DFT results

We ran r²SCAN on BaAgZnAl2 [Imm2, orthorhombic] and found that its V/N is 23 Å^3/atom.

We ran PBEsol on CaCrMnP2 [I-4m2, tetragonal] (+1.5% biaxial strain in the (100) plane) and found that its V/N is 15 Å^3/atom.

When LaCuIn3 [I4mm, tetragonal] is calculated with WC, the V/N is 23 Å^3/atom.

When Al2SeSCl2 [P-1, triclinic] is calculated with r2SCAN+D3(BJ)-ATM, the V/N is 25 Å^3/atom.

We ran TPSS on Zr2RuIn [P4/mmm] and found that its V/N is 20 Å^3/atom.

When CdZnSeTe [R3m] is calculated with SCAN+rVV10, the V/N is 28 Å^3/atom.

We ran BLYP on YTlGeI6 [P312, trigonal] and found that its V/N is 49 Å^3/atom.

When MoCuZn [P4mm, tetragonal] is calculated with HSE06, the V/N is 14 Å^3/atom.

When IrNiSi [P42/mmc, tetragonal] is calculated with r2SCAN+rVV10, the V/N is 13 Å^3/atom.

We ran optPBE-vdW on Be2Al2Si2P3N3 [P1] and found that its V/N is 13 Å^3/atom.

We ran SevenNet-l3i5 (machine-learned potential) on A7 Sb (-1% biaxial strain in the (11-20) plane) and found that its V/N is 32 Å^3/atom. Experimentally, unstrained Sb (R-3m) has a volume of 30.21 Å³/atom (299 K, diffraction).

When LiScSSe [Cc, monoclinic] is calculated with PET-OMat-S (machine-learned potential), the V/N is 25 Å^3/atom.